Computed values

Formula	Symmetry	System	Functional	Remark	Total magnetic moment per atom [μ_B/atom]	expt.
NaBaVF6	P312	+0.5% (0001) biaxial strain	DFT (LDA)	-	0.22	-
β-USi2	P6/mmm	+2% biaxial strain in the (10-10) plane	PBEsol+SOC	-	0.36	-
ErIrSi3	I4mm	+0.8% axial strain in the [001] direction	DFT (r2SCAN)	-	0.52	-
CsYMnCl6	P-31m	-	DFT-PBEsol	-	0.56	-
cubic BaVO3	-	+1.5% axial strain in the [111] direction	DFT-PBEsol	doubtful	0.06	-
CrIr5	Cmmm	parallel (FM) spin order	DFT-PBEsol	-	0.14	-
SrCo2O3	Cmmm	strained +3.38% in shear between [001] and [010]	DFT (r2SCAN)	doubtful	0.45	-
Ni4CrSe8	F-43m	-	hybrid DFT (HSE06)	not the ground state	0.46	-
Mn3Ni	I4/mmm	-	DFT (r2SCAN)	-	0.85	-
VMoS2Se2	R3m	-1.6% biaxial strain in the (0001) plane	r²SCAN+D3(BJ)	-	0.15	-
Hf3ZrCu4	P4/mmm	-	DFT-PBEsol	doubtful	0.09	-
TiMoHfO9	P4mm	-	DFT (r2SCAN)	-	0.33	-
URh2Si2	I4/mmm	+3.6% (110) biaxial strain	DFT (r2SCAN)	-	0.00	-
Ir3Fe3Pd	Cmcm	-	TM	-	0.00	-
Ni2Mo3O8	P63mc	-	SOGGA	doubtful: a label or description may not fit the structure that was computed	0.30	-
CsMnC3N3	Fm-3m	-1.5% axial strain in the [111] direction	DFT-PBEsol	-	0.12	-
CoPt6Sn	P4/mmm	+1% (001) biaxial strain	N12	-	0.41	-
CeGd2In3	P4/mmm	-	PBEsol+U	-	2.64	-
Ti2CrIr2NiAl2	P-4m2	lattice fixed to that of Ti2CrIr2NiGa2	DFT (r2SCAN)	doubtful	0.12	-
Sr2IrInO6	C2/m	+0.75% biaxial strain in the (001) plane	DFT-PBEsol	-	0.20	-
MgCdMn4S2Se4	P1	on the lattice of MgCdZn4S2Se4	DFT-PBEsol	-	1.65	-
trimanganese silicide	Fm-3m	-	DFT (r2SCAN)	-	1.77	-
CoPd2Zn	P4mm	+1.5% (001) biaxial strain	DFT-PBEsol	-	0.45	-
Co4Ag3	R-3m	-	DFT-PBEsol	-	0.96	-
UCu2Si2	P4/nmm	-	OFR2	-	0.46	UCu2Si2 (I4/mmm): saturation moment per atom 0.35 μB (single crystal, 2 K, magnetisation)
RbIn2TiCl6	R3	-	WC	-	0.10	-
Fe3N	P6322	spins 90° spiral	WC	-	0.00	Fe3N (ε, P6322): saturation moment per atom 1.49 μB (298 K)
Fe14CoNi	I4/mmm	-	DFT (r2SCAN)	-	2.44	-
CrPt4NiP	P4/mmm	-	r²SCAN+rVV10	-	0.47	-
MnCoTiSi2	I-4m2	-	HSE12s	-	0.97	-
Mn2AlGa	P4/mmm	-	DFT-PBEsol	-	0.91	-
LiLa2RuO6	C2/m	-	TASK	-	0.30	-